Simulation summary

| crystal | space group | case | theory | calculated band-gap energy [eV] | observed |
|---|---|---|---|---|---|
| Ir2CdGa | P4/mmm, no. 123 | - | PBEsol | 0.00 | - |
| BaCaCuAl | R3m, no. 160 | lattice fixed to that of BaCaCuGa | r2SCAN+rVV10 | 0.00 | - |
| MgYPd2 | Fm-3m, no. 225 | lattice fixed to that of MgYAu2 | HSE06 | 0.00 | - |
| BeMg4SSe4 | R3m, no. 160 | - | r2SCAN | 3.28 | - |
| MoAgNi2 | I4/mmm | - | HISS | 0.00 | - |
| InB4NAs4 | R3m, no. 160 | +1.2% biaxial strain parallel to (10-10) | HSE06 | 0.81 | - |
| Al6N2PAs3 | P3m1, no. 156 | - | SOGGA11-X | 1.68 | - |
| Mg3Hf4Zr2 | P-1, no. 2 | 4 GPa | r2SCAN+SOC | 0.00 | - |
| NiPtAs2 | P-3m1, no. 164 | - | r2SCAN-L | 0.00 | - |
| aluminum nitride | P63/mmc, no. 194 | - | HSE06 | 6.29 | AlN (phase not stated): band gap 6.28 eV (5 K, direct, optical absorption) |
| rock salt barium selenide | - | - | PBEsol | 1.84 | band gap 3.7 eV |
| AgBr3 | R-3m | - | r2SCAN0 | 2.34 | - |
| Ag2InScO4 | P-3m1, no. 164 | - | r2SCANh | 1.98 | - |
| BaLaTeS | C2/m, no. 12 | - | HSEsol | 0.00 | - |
| zircon-type lutetium orthovanadate | I41/amd, no. 141 | -1.2% [001] uniaxial strain | TASK | 3.84 | unstrained LuVO4 (I41/amd): band gap 3.76 eV (optical absorption) |
| LiAg2SbS4 | I-4, no. 82 | -0.5% [110] uniaxial strain | DD-r2SCANH | 2.31 | - |
| YZn2Ge2 | P-3m1 | - | HSE06 | 0.00 | - |
| pyrite-type magnesium peroxide | - | uniaxial [001] strain of +3%, laterally clamped | WC | 3.55 | MgO2 (Pa-3): optical gap 4.41 eV (nanostructure, UV-Vis absorption) |
| ordered K1.5Rb0.5GeAs2 | Cm, no. 8 | +2% [100] uniaxial strain | r2SCAN | 1.13 | - |
| Ba3BSbO3 | P63/mmc, no. 194 | lattice fixed to that of Sr3BSbO3 | HSE06 | 1.96 | - |
| LiTlZrF6 | P312, no. 149 | +3% biaxial strain parallel to (0001) | HSE06 | 6.82 | - |
| Mg2ScAg | P4mm, no. 99 | lattice fixed to that of Mg2ScCu | HSE06 | 0.00 | - |
| ordered Cd0.6Hg0.4S0.2Te0.8 | R3m, no. 160 | - | HSE06 | 0.60 | - |
| W2Mo2S7Se | P3m1 | +0.75% biaxial strain in the (0001) plane | SCAN0 | 1.84 | - |
| SrAuCuSi2 | I-4m2, no. 119 | +0.8% [001] uniaxial strain | optB88-vdW | 0.00 | - |
| CsCl-type H4NF | - | strained +1.5% in shear between [110] and [001] | SCAN0 | 10.17 | - |
| titanium disulfide | Pa-3, no. 205 | - | HSE06 | 0.00 | TiS2 (CdI2 type, P-3m1): band gap 0.3 eV (single crystal) |
| Ag4CaSb2 | R-3m, no. 166 | - | HSE12 | 0.00 | - |
| ordered Zn0.5Mg0.5Se0.25Te0.75 | R3m, no. 160 | +2% [11-20] uniaxial strain | AM05 | 1.62 | - |
| CaYAu2Ga4 | Amm2, no. 38 | - | HISS | 0.00 | - |
| PbZn3Te4 | R3m, no. 160 | lattice fixed to that of HgZn3Te4 | PBEsol | 0.60 | - |
| Na2PtSe2 | Cmc21, no. 36 | uniaxial [010] strain of +2.4%, laterally clamped | MN12-SX | 1.96 | - |